Simulation summary

crystal, space group, case, theory, result, observed
KCo2Cd6In3, "P6/mmm, hexagonal", -, PBE, lattice constant a 8.799 Å; lattice constant c 4.316 Å, -
HfZrTi2O8, "P-4m2, tetragonal", -, PBEsol, lattice constant a 3.882 Å; lattice constant c 10.09 Å; density 5.390 g/cm³; mean distance to the nearest neighbour 1.979 Å; shortest distance from Ti to its first shell of neighbours 1.966 Å; longest distance from Ti to its first shell of neighbours 1.976 Å, -
w-boron nitride, -, under uniaxial strain of +1.5% in the [11-20] direction, PBEsol, lattice constant a 2.546 Å; lattice constant c 4.200 Å; density 3.465 g/cm³; mean distance to the nearest neighbour 1.559 Å; shortest distance from B to its first shell of neighbours 1.559 Å; longest distance from B to its first shell of neighbours 1.574 Å, "unstrained BN (wurtzite, P63mc): a = 2.55, c = 4.219 Å (before annealing), density 3.48 g/cm³ (300 K)"
SnSiGe2, I-42d, -1.5% biaxial strain in the (001) plane, PBEsol, lattice constant a 5.736 Å; lattice constant c 11.70 Å; density 5.039 g/cm³; mean distance to the nearest neighbour 2.449 Å; shortest distance from Sn to its first shell of neighbours 2.618 Å; longest distance from Sn to its first shell of neighbours 2.618 Å, -
4H-silicon carbide, -, at a pressure of 5 GPa, PBE, lattice constant a 3.071 Å; lattice constant c 10.05 Å; density 3.244 g/cm³; mean distance to the nearest neighbour 1.880 Å; shortest distance from C to its first shell of neighbours 1.879 Å; longest distance from C to its first shell of neighbours 1.890 Å, "SiC (4-layer polytype, P63mc) at ambient pressure: density 3.19 g/cm³ (ceramic, sintered, mixed 4H/6H, powder with 0.22 wt% O); SiC (4H, P63mc) at ambient pressure: a = 3.081, c = 10.085 Å"
In6Te2Se3S, "Cm, monoclinic", -, PBE+D3(BJ), lattice constant a 17.17 Å; lattice constant b 4.109 Å; lattice constant c 12.60 Å; density 5.423 g/cm³; mean distance to the nearest neighbour 2.666 Å; β of the conventional cell 123.3 °, -
Ta2WCo9, "R3m, rhombohedral", under uniaxial strain of +1.5% in the [11-20] direction, PBEsol, lattice constant a 5.069 Å; lattice constant c 18.36 Å; density 12.99 g/cm³; mean distance to the nearest neighbour 2.450 Å; shortest distance from W to its first shell of neighbours 2.498 Å; longest distance from W to its first shell of neighbours 2.575 Å, -
Sr2Pd4As2SbP, "P4mm, tetragonal", -, r2SCAN, lattice constant a 4.393 Å; lattice constant c 10.50 Å; density 7.400 g/cm³; mean distance to the nearest neighbour 2.678 Å; shortest distance from Sb to its first shell of neighbours 2.657 Å; longest distance from Sb to its first shell of neighbours 2.731 Å, -
ZrW3Si4, Pmm2, +0.5% uniaxial strain along [010], PBEsol, lattice constant a 3.088 Å; lattice constant b 7.698 Å; lattice constant c 5.158 Å; density 10.23 g/cm³; mean distance to the nearest neighbour 2.551 Å; shortest distance from W to its first shell of neighbours 2.491 Å, -
Ta2VN3, "P-3m1, trigonal", at a pressure of 1.5 GPa, PBEsol, lattice constant a 3.032 Å; lattice constant c 7.409 Å; density 12.81 g/cm³; mean distance to the nearest neighbour 2.128 Å; mean distance from the Ta site to its 6 nearest neighbours 2.171 Å, -
WMoS4, -, "2D form, +0.75% uniaxial strain along the shortest lattice vector", PBE, lattice constant a 3.210 Å; lattice constant b 5.509 Å; mean distance to the nearest neighbour 2.414 Å; height between the outermost atoms 3.127 Å; shortest distance from Mo to its first shell of neighbours 2.418 Å; longest distance from Mo to its first shell of neighbours 2.419 Å, -
Ti3V2N5, "R-3m, rhombohedral", -, r2SCAN, lattice constant a 2.965 Å; lattice constant c 36.13 Å; density 5.715 g/cm³; mean distance to the nearest neighbour 2.087 Å; shortest distance from N to its first shell of neighbours 2.076 Å; longest distance from N to its first shell of neighbours 2.120 Å, -
ZrSi2O6, "C222, orthorhombic", at a pressure of 3 GPa, r2SCAN, lattice constant a 5.123 Å; lattice constant b 9.771 Å; lattice constant c 5.952 Å; density 2.713 g/cm³; mean distance to the nearest neighbour 1.642 Å; shortest distance from O to its first shell of neighbours 1.601 Å, -
silver chromium disulfide, "R3m, rhombohedral", -3% isotropic strain within the (0001) plane, PBEsol, lattice constant a 3.371 Å; lattice constant c 20.48 Å; density 5.537 g/cm³; mean distance to the nearest neighbour 2.355 Å; shortest distance from S to its first shell of neighbours 2.328 Å; longest distance from S to its first shell of neighbours 2.647 Å, "unstrained AgCrS2 (trigonal layered R3m): a = 3.499, c = 20.549 Å (ceramic, 300 K, powder XRD)"
Sb4GaVO10, "Cm, monoclinic", -2.4% isotropic strain within the (001) plane, PBE, lattice constant a 5.294 Å; lattice constant b 16.01 Å; lattice constant c 5.596 Å; density 5.374 g/cm³; mean distance to the nearest neighbour 1.901 Å; shortest distance from V to its first shell of neighbours 1.720 Å, -
Rb2PtS2, "Immm, orthorhombic", +1.5% isotropic strain within the (001) plane, PBE, lattice constant a 3.744 Å; lattice constant b 7.486 Å; lattice constant c 9.943 Å; density 5.126 g/cm³; mean distance to the nearest neighbour 2.815 Å; shortest distance from S to its first shell of neighbours 2.410 Å, "Rb2PtS2 (Immm): a = 3.64, b = 7.33, c = 9.87 Å (diffraction, on the paper's own axes)"